Calculated properties

With HSE06, we obtain for TiCuB in Cmcm a calculated band gap of 0.0 eV.
With LDA, we obtain for titanium cobalt silicide (TiCoSi) in P-62m (+2.4% strain along [11-20], no Poisson relaxation) a calculated band gap of 0.0 eV.
With r2SCAN, we obtain for CdSeTe3Zn3 in R3m (at 2 GPa) a calculated band gap of 1.5 eV.
With HISS, we obtain for AlAs2Ga2P in Cm a calculated band gap of 2.3 eV.
Calculations on strontium indium tantalum oxide (Sr2InTaO6) in C2/m (cell parameters taken from Sr2GaTaO6) with HSE06 yield a calculated band gap of 6.2 eV. Experiment gives unstrained Sr2InTaO6 (P21/c) a band gap of 3.84 eV (powder, diffuse reflectance).
Calculations on InAl3N4 in P3m1 with HSE06 yield a calculated band gap of 2.7 eV.
Calculations on AlBiLaO6Ru in R3 with rev-vdW-DF2 yield a calculated band gap of 0.0 eV.
Calculations on zinc-blende MgTe with RS-DDH yield a calculated band gap of 3.6 eV. In experiments on it, the band gap is 3.6 eV.
Calculations on CaPtAu2 in P4/mmm with BLYP yield a calculated band gap of 0.0 eV.
With N12-SX, we obtain for Na4RaP2 in R-3m a calculated band gap of 1.4 eV.
With PBEsol, we obtain for Cu2In2SSe2Te in C2 a calculated band gap of 0.0 eV.
Calculations on the Ti-Cu-Al compound Ti3CuAl2 in Pm with HSE12+SOC yield a calculated band gap of 0.0 eV.
With HISS, we obtain for lead cadmium sulfide (PbCdS2) in P3m1 a calculated band gap of 1.8 eV.
With HSEsol, we obtain for the Ta-Mo compound TaMo5 in Cmmm a calculated band gap of 0.0 eV.
With HSEsol, we obtain for FeAs2 in Pnnm (at 2 GPa) (remark: doubtful: the k-points may have missed a band edge, or a crossing of bands) a calculated band gap of 1.2 eV. Experimentally, FeAs2 (marcasite/loellingite type, Pnnm) at ambient pressure has a band gap of 0.2 eV (300 to 550 K, thermal gap, from slope Eg/2kT, resistivity vs temperature).
Calculations on Pd2Ag2Zn in I4/mmm with optB88-vdW yield a calculated band gap of 0.0 eV.
With r2SCAN, we obtain for AlAsIn2Sb2 in P3m1 ((0001)-plane biaxial strain: +2%, cell clamped out of plane) a calculated band gap of 0.0 eV.
With HSE06, we obtain for Al3As2InP2 in Cmm2 a calculated band gap of 2.0 eV.
With GW (G0W0@r2SCAN), we obtain for BrCl3Se2Sr4 in Cm a calculated band gap of 5.5 eV.
With B1WC, we obtain for potassium lithium cadmium sulfide (KLiCdS2) in I-4m2 (cell parameters taken from KLiZnS2) a calculated band gap of 3.3 eV.
Calculations on Al3Ga in Pm-3m with optPBE-vdW yield a calculated band gap of 0.0 eV.
Calculations on KSTeY in R3m with HSE06 yield a calculated band gap of 2.0 eV.
Calculations on cadmium copper oxide (CdCu2O3) in Pmmn with PBEsol+D3(BJ) yield a calculated band gap of 0.0 eV.
Calculations on zinc yttrium nitride (ZnY3N) in Pm-3m with HSE06 yield a calculated band gap of 0.0 eV.